Calculated properties

GGA-PBEsol gives ZnCd2Hg4STe6 (Cm) an energy of mixing from Cd3Hg4STe6 and Zn3Hg4STe6 in the Cm structure of -1.418 meV/atom. SCAN+rVV10 predicts that GaV<sub>2</sub>C (#194) has a density of states within about 0.4 eV of the Fermi level of 0.557 states/eV per atom. GGA-PBEsol gives the Mg<sub>Si</sub><sup>×</sup> defect in a sheet of SnMgSi<sub>2</sub>O<sub>6</sub> (30 atoms per supercell) (remark: doubtful) a work function of 4.50 eV. r2SCAN meta-GGA predicts that HfBaAs<sub>2</sub>(11-20) (#194) (6.0-Å-thick slab) has a mean distance to the nearest neighbour of 2.783 Å, a distance between the film's outermost nuclei of 4.904 Å and a shortest distance between two atoms of 2.586 Å. GGA-PBEsol gives the Ta<sub>Ti</sub> defect in gadolinium titanate pyrochlore (substituted fraction x = 1/8) (remark: doubtful) a net spin moment of the cell of 55.21 μB and a largest spin moment on one atom of 6.813 μB. HSE06 hybrid DFT predicts that Cu3N (Pm-3m) has a theoretical widest gap near the Fermi level of 0.912 eV and a theoretical gap between filled and empty levels of 0.912 eV. In experiments on Cu3N (Pm-3m), the optical gap is 1.92 eV (anti-ReO3, UV-vis absorption). HSE06 hybrid DFT predicts that W<sub>6</sub>V<sub>5</sub>Ti (#71) (remark: doubtful: it includes the strain energy of another functional's geometry) has a formation energy of -0.04 eV per atom. r²SCAN+D3(BJ) gives CaAg2ZnF8 (C2/m) a density of states within about 0.4 eV of the Fermi level of 0.408 states/eV per atom. PET-OMat-S (machine-learned potential) predicts that Co<sub>3</sub>RhRu (#8) has a formation energy of 0.12 eV per atom. GGA-PBEsol predicts that a (001) thin film of Rh<sub>2</sub>CoTe<sub>4</sub> (with a thickness of about 12 Å, orientation given in the ordered crystal's own axes) has a lattice constant a of 3.949 Å, a lattice constant b of 12.46 Å, a mean distance to the nearest neighbour of 2.544 Å and a height between the outermost atoms of 10.64 Å. r2SCAN meta-GGA predicts that VZnO<sub>3</sub>(001) (#2) (10.0-Å-thick slab) has a surface energy of 0.56 J/m². GGA-PBEsol predicts that Mn<sub>3</sub>Nb<sub>2</sub>Si (#194) has a longitudinal speed of sound in a polycrystal of 6.867 km/s, a transverse speed of sound in a polycrystal of 3.614 km/s and an elastic Debye temperature of 511.9 K. PET-OMat-S (machine-learned potential) predicts that Fe4RuSi7 (Amm2) (far pair) has an interaction energy of the pair (negative for attraction) of 0.246 eV. HSEsol predicts that Ta<sub>3</sub>Zr<sub>2</sub>Ge<sub>4</sub>(010) (#14) (6.9-Å-thick slab) has a theoretical band gap of 0.00 eV. r2SCAN meta-GGA gives MoZrSi (#62) a lattice constant a of 6.988 Å, a lattice constant b of 3.522 Å, a lattice constant c of 8.220 Å, a density of 7.068 g/cm³, a mean distance to the nearest neighbour of 2.599 Å and a mean distance from Si to its 9 nearest neighbours of 2.701 Å. r2SCAN meta-GGA predicts that the Lu<sub>Sc</sub> defect in rock-salt scandium mononitride (#225) (substituted fraction x = 1/16) has a lattice constant a of 4.514 Å, a mean distance from the doped site to its 6 nearest neighbours of 2.292 Å and a change in volume per atom of 1.079 %. MACE-MPA-0+D3(BJ) (machine-learned potential) gives Ga<sub>2</sub>GeS(110) (#122) (15.8-Å-thick slab) a surface energy of 0.70 J/m². r²SCAN+D3(BJ) predicts that TiHfS<sub>2</sub>Se<sub>2</sub> (#6) has a mean spacing of the layers of 5.988 Å. r2SCAN meta-GGA predicts that monoclinic tungsten diphosphide has a lattice constant a of 8.482 Å, a lattice constant b of 3.190 Å, a lattice constant c of 7.475 Å and a β of the conventional cell of 119.3 °. Experiment gives it a = 8.49, b = 3.162, c = 7.456 Å (alpha, monoclinic OsGe2-type, single crystal, single-crystal X-ray diffraction, on the paper's own axes). HSE06 hybrid DFT gives the V<sub>Ba</sub><sup>×</sup> defect in InPtBa<sub>2</sub>O<sub>6</sub> (#225) (30 atoms per supercell) a density of states within about 0.4 eV of the Fermi level of 0.463 states/eV per atom. r²SCAN-L predicts that a neutral Cu vacancy in ZrNiCuZn (F-43m) (32-atom cell) has a density of states within about 0.4 eV of the Fermi level of 0.730 states/eV per atom. MACE-MPA-0 (machine-learned potential) gives Sn<sub>3</sub>Sr<sub>4</sub>Si (#25) a volume of 33.1 Å³ per atom. HSE06 hybrid DFT gives Bi<sub>4</sub>AuPd<sub>2</sub>(10-11) (#166) (7.8-Å-thick slab) a density of states within about 0.2 eV of the Fermi level of 0.249 states/eV per atom. HSE06 hybrid DFT predicts that PbIn<sub>2</sub>HgCl<sub>4</sub>(010) (#12) (6.5-Å-thick slab) has a mean distance to the nearest neighbour of 2.874 Å, a distance between the film's outermost nuclei of 5.120 Å and a shortest distance between two atoms of 2.715 Å.